GGA-PBEsol run on MgHgZn2 in Fm-3m, on the lattice of MgAuZn2 finished: mean distance to the nearest neighbour = 2.720 Å, mean distance from the Hg site to its 8 nearest neighbours = 2.720 Å
MACE-MPA-0 (machine-learned potential) run on WCrN in No. 129 finished: bulk modulus = 236 GPa
PBE+rVV10L run on Ru4Ge3Pb in No. 146 (remark: doubtful: it includes the strain energy of another functional's geometry) finished: formation energy = -0.02 eV/atom
AM05 run on AgSbSe2 in No. 156 finished: volume = 29.7 Å³/atom
r2SCAN+rVV10 run on HfN in No. 194 finished: density of states within about 0.2 eV of the Fermi level = 0.312 states/eV per atom, mean Fermi velocity = 6.425 10⁵ m/s
r²SCAN run on Sn3GeSi2N8 in Pm, +0.75% biaxial strain in the (100) plane finished: energy relative to the unstrained cell = 1.318 meV/atom, mean in-plane stress, positive in tension = 2.230 GPa
LDA run on Mg4CdHgO6 in No. 10 finished: volume = 10.4 Å³/atom
WC run on VMoN2 in No. 123 finished: density of states within about 0.2 eV of the Fermi level = 0.821 states/eV per atom, mean Fermi velocity = 3.835 10⁵ m/s, spin polarisation near the Fermi level = 11.61 %
GGA-PBEsol run on Mn6GaAl in Cmmm finished: magnetic moment = 0.38 μB/atom
LDA run on Nb3MoS5Se3 in No. 6 (remark: doubtful: it includes the strain energy of another functional's geometry) finished: formation energy = -1.12 eV/atom
HSE run on AuCrO2 in No. 12 finished: largest spin moment on one atom = 2.846 μB
LDA run on ordered Zr0.5Ti0.5O2 in No. 5, on the lattice of ZrSnO4 finished: computed smallest direct gap = 3.587 eV [expt.: unstrained Zr0.5Ti0.5O2 (alloy, Pbcn): band gap = 3.65 eV (diffuse reflectance at room temperature)]
GGA-PBE run on TaNb2N3 in R32, -3% biaxial strain in the (0001) plane finished: volume = 10.4 Å³/atom
GW (G₀W₀@PBE) run on wurtzite ZnO in No. 186, +1.5% biaxial strain in the (0001) plane finished: computed smallest direct gap = 2.043 eV [expt.: unstrained ZnO (hexagonal, P63mc): band gap = 3.3 eV]
GGA-PBE run on GaN in No. 166 finished: elastic constant C33 = 380.8 GPa, elastic constant C44 = 58.24 GPa, Poisson's ratio (Hill average) = 0.235, longitudinal speed of sound in a polycrystal = 6.728 km/s, transverse speed of sound in a polycrystal = 3.958 km/s, elastic Debye temperature = 562.2 K [expt.: GaN (P63mc): Poisson's ratio = 0.18 (single crystal, 298 K), transverse speed of sound = 4.44 km/s (from the single-crystal elastic constants); GaN (wurtzite, P63mc): longitudinal speed of sound = 8 km/s, Debye temperature = 636 K (0 K, from elastic constants, derived from measured elastic constants)]
GGA-PBEsol run on beta-quartz SiO2, -0.75% uniaxial strain along [1-100] finished: energy relative to the unstrained cell = 0.349 meV/atom, uniaxial stress, positive in tension = -0.912 GPa
optB88-vdW run on WMoS2Te2 in P3m1, +2.25% shear strain between [1-100] and [11-20] finished: energy relative to the unstrained cell = 2.221 meV/atom, shear stress = 1.404 GPa
r²SCAN run on InGaO3 in Pnma finished: electron effective mass = 0.20 m_e
r²SCAN run on Ti4Ru2CN in No. 164 finished: computed band gap = 0.00 eV
PW91 run on LiMg2Ge in Fm-3m finished: density of states within about 0.2 eV of the Fermi level = 0.492 states/eV per atom, mean Fermi velocity = 7.749 10⁵ m/s
MACE-MPA-0 (machine-learned potential) run on ordered Hg0.5Zn0.5Se in No. 156 finished: lowest optical phonon at the zone centre (negative if imaginary) = 32.06 cm⁻¹
LDA run on Ruddlesden-Popper Ba3Zr2S7 in No. 139 (remark: doubtful: it includes the strain energy of another functional's geometry) finished: formation energy = -2.04 eV/atom
r²SCAN run on cubic PbZrO3 in No. 221 finished: density = 7.993 g/cm³, mean distance to the nearest neighbour = 2.252 Å, lattice constant a = 4.160 Å, mean distance from the Zr site to its 6 nearest neighbours = 2.080 Å [expt.: density = 7.9826 g/cm³ (cubic perovskite, 520 K, X-ray density from lattice constant), a = 4.15 Å (cubic, 573 K)]
GGA-PBE run on RhIr2 in P-3m1, on the lattice of RhCo2 finished: density of states within about 0.2 eV of the Fermi level = 0.802 states/eV per atom, mean Fermi velocity = 7.394 10⁵ m/s